Formula; Symmetry; experiment; Method; Volume [A^3/atom]
YSeCl; Pnma; -; r2SCAN+D4; 26
SbOF; Pbcm; SbOF (Pnma): volume = 16.62 Å³/atom (diffraction); r2SCAN+D4; 17
CeTcPN; P4/nmm; -; DFT-r2SCAN; 17
chalcopyrite NaPN2; I-42d; volume = 10.78 Å³/atom (diffraction); DFT-r2SCAN; 11
AsSI; Pna21; -; r2SCAN+rVV10; 29
Ag2Ba2Te3; R-3m; -; r2SCAN+rVV10; 34
rubidium hydride; Cmcm; RbH (Fm-3m): volume = 27.35 Å³/atom (298 K, diffraction); r2SCAN+rVV10; 24
hafnium disulfide; P42/mnm; -; r2SCAN+rVV10; 22
PdMnAs; F-43m; -; DFT-PBE; 18
InGeTe3; R-3; -; r2SCAN+rVV10; 32
Al4CuLaSi2; P4/mmm; -; DFT-PBEsol; 18
Au2BrCl; P42cm; -; r2SCAN+rVV10; 26
ZrScGe; P4/nmm; -; DFT-PBEsol; 19
pyrite-type PtBi2; Pa-3; volume = 25.09 Å³/atom (diffraction); DFT-r2SCAN; 26
NiAs-type titanium monotelluride; -; volume = 20.34 Å³/atom (diffraction); r2SCAN+rVV10; 21
MnNi3O4; R-3m; -; r2SCAN+U; 10
LaCuSb2; P4/nmm; -; DFT-PBEsol; 24
CaMg2Cl6; P-31m; -; DFT-r2SCAN; 24
CuLuSe2; P2/m; -; DFT-r2SCAN; 22
SnY3N; Pm-3m; -; DFT-r2SCAN; 22
CuPd6Y2Lu7; C2/m; -; DFT-r2SCAN; 22
SiBPF10; Cm; -; r2SCAN+rVV10; 15
PtHg2; P4/mmm; volume = 21.33 Å³/atom (diffraction); DFT-r2SCAN; 22
Li5KSe3; Amm2; -; r2SCAN+rVV10; 20